Calculated properties

Li$_{2}$MnSe$_{4}$Zr (P2/m, No. 10), ferromagnetic (010) planes stacked antiferromagnetically / r2SCAN meta-GGA / cell volume per atom: 20.4 Å^3/atom
CoMoRu$_{3}$Ti$_{3}$ (P4mm, No. 99), (100) plane strained biaxially by +3% / HSE06 hybrid DFT (remark: doubtful) / cell volume per atom: 14.7 Å^3/atom
KS8 (C2/m), at 1.5 GPa / PET-OMAD-S (machine-learned potential) / cell volume per atom: 23.8 Å^3/atom
Pd2Pb (P63/mmc) / r2SCAN-L / cell volume per atom: 18.4 Å^3/atom
hexagonal SnTi$_{3}$, (0001) plane strained biaxially by -1% / PET-OMAD-S (machine-learned potential) / cell volume per atom: 17.1 Å^3/atom
O$_{6}$Pt$_{3}$Tc (Cmmm, No. 65), (010) plane strained biaxially by -3% / DFT (PBEsol) / cell volume per atom: 10.9 Å^3/atom
C$_{5}$Si$_{6}$Sn (P3m1, No. 156), at 1 GPa / rev-vdW-DF2 / cell volume per atom: 12.7 Å^3/atom
Pb2IrBiO6 (R-3) / DFT (PBEsol) / cell volume per atom: 14.3 Å^3/atom
Ba3SnS4 (Pmm2) / r2SCAN meta-GGA / cell volume per atom: 31.4 Å^3/atom
FeLa$_{3}$MnO$_{14}$Sb$_{3}$ (R$\bar{3}$m, No. 166) / r2SCAN meta-GGA / cell volume per atom: 13.3 Å^3/atom
Br$_{2}$ClCs$_{2}$IPt (Pm, No. 6) / r2SCAN+rVV10 / cell volume per atom: 40.2 Å^3/atom
GaB2N2P (P3m1) / BEEF-vdW / cell volume per atom: 10.0 Å^3/atom
AgCoCuNi (Pmm2, No. 25), uniaxially strained by +1% along [001] / r2SCAN meta-GGA / cell volume per atom: 12.7 Å^3/atom
Bi$_{2}$Sb$_{4}$SeTe$_{8}$ (Cm, No. 8), (001) plane strained biaxially by +1.2% / r2SCAN+D3(BJ) / cell volume per atom: 33.3 Å^3/atom
hexagonal calcium hydride, initial space group Cmcm / DFT (PBEsol) / cell volume per atom: 10.7 Å^3/atom [experiment: CaH2 (Pnma): volume 11.98 Å³/atom (diffraction)]
Hg$_{4}$S$_{3}$Se (P$\bar{4}$m2, No. 115) / MACE-MPA-0 (machine-learned potential) / cell volume per atom: 28.1 Å^3/atom